DFT results

tetragonal ScInN₂ (P4/nmm); LDA (VWN); directionally averaged hole effective mass (harmonic mean): 0.492 m0
orthorhombic Sn₂PbSi₅ (Cmm2); DFT-r2SCAN; cell volume per atom: 25.6 Å³ per atom
ilmenite-type NaNbO3 (R-3); DFT-HSE06; computed direct band gap: 5.674 eV; vs measured: NaNbO3 (Pbcm): smallest direct gap = 4.45 eV (295 K, spectroscopic ellipsometry)
zinc-blende BeO, at 8 GPa; DFT-PBEsol; orientation-averaged phonon thermal conductivity at 300 K: 485.1 W m-1 K-1; lattice thermal conductivity (κ_xx + κ_yy + κ_zz)/3 at 300 K with one isotope per element: 496.5 W m-1 K-1; vs measured: BeO (P63mc) at ambient pressure: thermal conductivity = 272 W/(m K) (ceramic, 300 K, 2% porosity)